First-principles data

According to PW91+U, the (010) facet of ZnMnCdTe3 in Imm2, orthorhombic (4.4 Å thick) has a largest spin moment on one atom of 4.547 μB. At the DFT (LDA) level, the point defect Fe_Ir in IrCdSr3O6 in R-3c, rhombohedral (1 out of 4) shows a largest spin moment on one atom of 1.621 μB. At the DFT (PBEsol) level, the (100) surface of FeTa2O6 in P42/mnm (9.6 Å film) shows a largest spin moment on one atom of 3.557 μB. According to DFT (PBE), the (100) surface of GdRuPdSi2 in I-4m2 (4.1 Å film) has a largest spin moment on one atom of 6.869 μB. At the revPBE level, the point defect Cd_Na (3-fold site) in anticotunnite sodium sulphide (1 out of 16) shows a largest spin moment on one atom of 0.202 μB. At the r2SCAN+rVV10 level, the neutral point defect V_Sc in AlScN2 in P4/mmm, tetragonal (64 atoms per supercell) shows a largest spin moment on one atom of 0.487 μB. At the PBE+U level, γ-nickel orthosilicate (remark: doubtful) shows a largest spin moment on one atom of 1.790 μB. As measured, Ni2SiO4 (Pnma) has an ordered moment of 2.03 μB (for Ni, 2 K, neutron powder diffraction). At the DFT (PBEsol) level, the point defect Ti_Al in AlGaLi2O4 in C2221, orthorhombic (Ti doping level: 25%) shows a largest spin moment on one atom of 0.442 μB. According to DFT (PBE), TiNi4SiO8 in F-43m, cubic has a largest spin moment on one atom of 1.560 μB. According to DFT (LDA), a sheet of CrOCl has a largest spin moment on one atom of 2.672 μB. At the DFT (PBEsol) level, the (100) facet of VTiO4 in Pmn21, orthorhombic (5.6 Å thick) shows a largest spin moment on one atom of 0.642 μB. At the LDA+U level, chromium tribromide in R-3, rhombohedral shows a largest spin moment on one atom of 3.070 μB. In experiments on CrBr3 (R-3), the ordered moment is 2.83 μB (rhombohedral BiI3 type, for Cr, polarized neutron diffraction). According to DFT (PBE), FeGe2TaO6 in Fm-3m, cubic has a largest spin moment on one atom of 0.904 μB. At the hybrid DFT (HSE06) level, the (110) surface of Cs3CoF6 in Fm-3m (10.2 Å film) (remark: not the ground state; doubtful: the run may have ended in a false, metastable or unconverged electronic or spin state) shows a largest spin moment on one atom of 3.201 μB. At the DFT (PBEsol) level, the point defect Sb_Be in beryllium fluoride in P6222, hexagonal (1 out of 9) (remark: doubtful) shows a largest spin moment on one atom of 0.170 μB. According to DFT (PBE), the neutral point defect V_Mg in Zn4MgO5 in R-3m, rhombohedral (40 atoms per supercell) has a largest spin moment on one atom of 0.125 μB. According to rev-vdW-DF2, GeCrTe3 in R-3, rhombohedral has a largest spin moment on one atom of 3.015 μB. As measured, GeCrTe3 (R-3) has an ordered moment of 3 μB (layered van der Waals crystal, ferromagnetic, single crystal, for Cr, 10 K, magnetization). According to DFT (r2SCAN), the neutral point defect V_Si (site 2 of 3) in open-framework silicon (Si24) in Cmcm, orthorhombic (36 atoms per supercell) has a largest spin moment on one atom of 0.207 μB. According to DFT (r2SCAN), VTiP4O14 in P1, triclinic has a largest spin moment on one atom of 0.820 μB. At the DFT (PBE) level, Ge8CoSi23 in I-42m (remark: doubtful) shows a largest spin moment on one atom of 0.657 μB. At the DFT (r2SCAN) level, a freestanding sheet of NiClBr in R3m, rhombohedral (layer number N = 1) shows a largest spin moment on one atom of 1.535 μB. According to DFT (PBEsol), 1T-MnLi2O2 has a largest spin moment on one atom of 4.419 μB. According to DFT (PBEsol), NiO in R-3m has a largest spin moment on one atom of 1.297 μB. Experimentally, it has an ordered moment of 1.8 μB (NaCl type, rhombohedrally distorted, for Ni). At the DFT (PBEsol) level, FeCuBaYO5 in P4mm, tetragonal shows a largest spin moment on one atom of 3.177 μB. According to HSEsol, VHfTe4 in P2/m, monoclinic has a largest spin moment on one atom of 1.854 μB. At the DFT (PBEsol) level, the (11-20) facet of ZnMnSe2 in P3m1, trigonal (6.1 Å thick) shows a largest spin moment on one atom of 4.190 μB. According to DFT (PBE), MnS in R-3m has a largest spin moment on one atom of 4.423 μB. As measured, MnS (α, Fm-3m) has an ordered moment of 5 μB (for Mn, low temperature, neutron diffraction). According to LDA+U, a freestanding sheet of vanadium(III) oxychloride in Pmmn, orthorhombic (thickness of 2 layers) has a largest spin moment on one atom of 1.856 μB. At the DFT (r2SCAN) level, a film, in (001) orientation, of CaGe (roughly 8 Å in thickness, outermost Ca sites occupied by Gd) shows a largest spin moment on one atom of 7.122 μB. According to DFT (PBE), the (110) surface of HfVO4 in I41md (9.5 Å film) has a largest spin moment on one atom of 1.195 μB. According to mBJ, the point defect Bi_Se in Zn2SeTe in R3m, rhombohedral (Bi doping level: 14.3%) has a largest spin moment on one atom of 0.304 μB. At the DFT (r2SCAN) level, VZrF6 in I4/mmm, tetragonal shows a largest spin moment on one atom of 2.216 μB.